Simulation summary

| Crystal | Space group | System | Theory | Remark | Work function [eV] | measured |
|---|---|---|---|---|---|---|
| RuCo2PtAl4 | - | (11-20) film, about 8 Å thick ({110} on the underlying cubic axes), with Ga for the outermost Al | GAM | - | 4.64 | - |
| TbScGe | - | (001) film, about 8 Å thick, with Er for the outermost Tb | DFT (PBEsol) | - | 2.44 | - |
| TaSe2 | P-6m2 | sheet, 3 layers | r2SCAN+D3(BJ) | doubtful: the cells may differ in a second way, such as a distortion that only some of them made, so their differences needn't come from the stated change | 5.58 | TaSe2 (P63/mmc): work function 5.5 eV (film, 4 layers, in-situ ultraviolet photoemission) |
| (101̄0)-oriented TaIrAl surface | P6̄2m | 6.4 Å film | hybrid DFT (HSE06) | - | 4.46 | - |